Simulation summary

We ran PET-OMat-S (machine-learned potential) on rhombohedral Ti2Al3Co3 (R-3m) and found that its C44 is 70.79 GPa, its isotropic Poisson ratio (VRH) is 0.266, its speed of sound (longitudinal, polycrystalline) is 6.639 km/s, its polycrystalline transverse sound velocity is 3.750 km/s and its Debye temperature Θ_D from the average sound velocity is 522.7 K.
We ran PET-OMAD-S (machine-learned potential) on hexagonal NbB2 (P63/mmc) (on the lattice of WB2) and found that its C44 is 245.6 GPa, its isotropic Poisson ratio (VRH) is 0.215, its speed of sound (longitudinal, polycrystalline) is 9.655 km/s, its polycrystalline transverse sound velocity is 5.819 km/s and its Debye temperature Θ_D from the average sound velocity is 918.4 K. In experiments on unstrained NbB2 (P6/mmm), the Debye temperature is 846 K (polycrystal, calorimetric, low-temperature specific heat).
When tetragonal RbHg4Bi3 (P4/mmm) is calculated with SevenNet-l3i5 (machine-learned potential), the C44 is 5.54 GPa, the isotropic Poisson ratio (VRH) is 0.415, the speed of sound (longitudinal, polycrystalline) is 1.946 km/s, the polycrystalline transverse sound velocity is 0.741 km/s and the Debye temperature Θ_D from the average sound velocity is 76.69 K.
We ran DFT-PBEsol on cubic Sc3Sn (Pm-3m) and found that its C44 is 43.65 GPa, its isotropic Poisson ratio (VRH) is 0.296, its speed of sound (longitudinal, polycrystalline) is 4.880 km/s, its polycrystalline transverse sound velocity is 2.629 km/s and its Debye temperature Θ_D from the average sound velocity is 312.2 K.